DFT results

MACE-MPA-0 (machine-learned potential) predicts that rhombohedral Li2TaNbO6 (R3, No. 146) (R3 configuration, 77% heteroatomic pairs) has an energy of formation of -2.72 eV/atom.
DFT-PBE gives cubic Fe4Cu13Si4 (F-43m, No. 216) an energy of formation of 0.12 eV/atom.
PET-OMat-S (machine-learned potential) gives tetragonal CrFe2Ni (P4mm, No. 99) a lowest optical phonon at the zone centre (negative if imaginary) of 133.1 cm⁻¹.
DFT-PBEsol predicts that cubic Fe3Ge (Pm-3m, No. 221) (-1.5% strain applied along the [110] axis) has a density of states within about 0.2 eV of the Fermi level of 0.762 states/eV per atom, a mean Fermi velocity of 2.375 10⁵ m/s, a spin polarisation near the Fermi level of -62.17 %, a largest spin moment on one atom of 2.120 μB, an energy relative to the unstrained cell of 1.831 meV/atom and a uniaxial stress, positive in tension of -3.403 GPa. Measurements on unstrained Fe3Ge (Pm-3m) find an ordered moment of 2.2 μB (for Fe, magnetization and Mossbauer spectroscopy).